Simulation summary

According to r²SCAN, ZnCu2GeTe4 (C2) has a unit-cell parameter a of 8.520 Å, a length of lattice vector b of 11.98 Å, a c of 6.025 Å, a ρ_calc of 5.920 g/cm3 and an average distance from each atom to its closest neighbor of 2.579 Å. Experiment gives ZnCu2GeTe4 (stannite, I-42m) a density of 6.067 g/cm³ (300 K, X-ray). According to EAM (force field), Ti4NiAg (P4/mmm) (+2% biaxial strain in the (110) plane, other dimensions held) has an energy difference ΔE with respect to the unstrained lattice of 9.186 meV/atom and a mean in-plane stress σ∥ (positive = tensile) of 4.216 GPa. According to GGA-PBEsol, Cs2AgAuSe2 (P-6m2) has a frequency of the lowest Γ-point optical mode (negative values denote imaginary frequencies) of 34.77 cm-1. At the GGA-PBEsol level, Mo3W2Ta3 (Immm) shows an average volume per atom of 16.2 Å³/atom. According to r²SCAN, Cd2HfZrN4 (P2/m) has a Debye temperature from elastic wave velocities of 404.8 K. At the SevenNet-0 (machine-learned potential) level, VCu2Ge (I4/mmm) (-1% uniaxial strain along [110]) shows an energy difference ΔE with respect to the unstrained lattice of 0.878 meV/atom and an axial stress under uniaxial loading (tensile positive) of -2.186 GPa. According to r²SCAN, Ru3Ir2Ni2 (R-3m) (-1% biaxial strain in the (10-10) plane) has an average volume per atom of 12.9 Å³/atom. At the HSE level, CoIr2Ta (Amm2) (keeping the MoIr2Co lattice) shows a D(E) averaged from about 0.2 eV below to about 0.2 eV above EF of 0.288 states/eV per atom. According to HSE, BiPbTe3 (P2_1/m) (keeping the GeBiTe3 lattice) has a D(E) averaged from about 0.2 eV below to about 0.2 eV above EF of 0.372 states/eV per atom. According to Stillinger-Weber (force field), HgS (P3m1) has an average volume per atom of 25.1 Å³/atom. In the lab, HgS (F-43m) shows a volume of 25.05 Å³/atom (diffraction). At the GGA-PBEsol level, TaTi5Sb2 (P-4m2) shows an average volume per atom of 17.2 Å³/atom. At the r2SCAN+D3(BJ) level, C17H15NO4 (P1) (-2% (001) biaxial strain) shows a calculated band-gap energy of 2.68 eV. At the r²SCAN level, Mg2Zr2Pt3 (R-3m) shows a ρ_calc of 10.12 g/cm3, an average distance from each atom to its closest neighbor of 2.722 Å, a unit-cell parameter a of 4.653 Å, a c of 21.43 Å and a ⟨d⟩ from the Zr site to its 13 NNs of 3.054 Å. At the SevenNet-l3i5 (machine-learned potential) level, Mn3Fe2Ni2 (R3m) shows an average volume per atom of 10.5 Å³/atom. At the r²SCAN level, AlCu3Pt (Imm2) (under +2.25% shear between [001] and [100]) shows a D(E) averaged from about 0.2 eV below to about 0.2 eV above EF of 0.296 states/eV per atom, an energy difference ΔE with respect to the unstrained lattice of 1.044 meV/atom and a shear stress of 1.168 GPa. According to r²SCAN, TlAuPd2 (Pm-3m) has a ΔEf of -0.15 eV per atom. At the r2SCAN+D3(BJ) level, Ag4SeF2 (I4/mmm) (on the lattice of Ag4SF2) shows a calculated band-gap energy of 1.03 eV. According to SevenNet-0+D3(BJ) (machine-learned potential), GaInY2C2O2 (P3m1) has a compression modulus of 151 GPa. At the GGA-PBEsol level, Cd5Mg2Se2Te5 (R3m) shows an average volume per atom of 32.0 Å³/atom. At the r2SCAN+rVV10 level, MnMg2IBr5 (Cm) (FM spin arrangement) shows a highest spin magnetic moment among all atomic sites of 4.594 μB. According to GGA-PBEsol, Cu2AlBS4 (C2) has a median photon energy of the optical transitions of 5.486 eV. At the r²SCAN level, KLi2ICl2 (I-42m) (keeping the Li2TlICl2 lattice) shows a CBM effective mass of 0.43 mₑ. At the SG4 level, Sn2AgAu8 (C2/m) (under uniaxial strain of -1.5% in the [100] direction) shows a D(E) averaged from about 0.4 eV below to about 0.4 eV above EF of 0.296 states/eV per atom. According to GGA-PBEsol, Y2C3N6 (C2/m) (-1.2% biaxial strain in the (001) plane) has an energy difference ΔE with respect to the unstrained lattice of 2.129 meV/atom and a mean in-plane stress σ∥ (positive = tensile) of -2.126 GPa.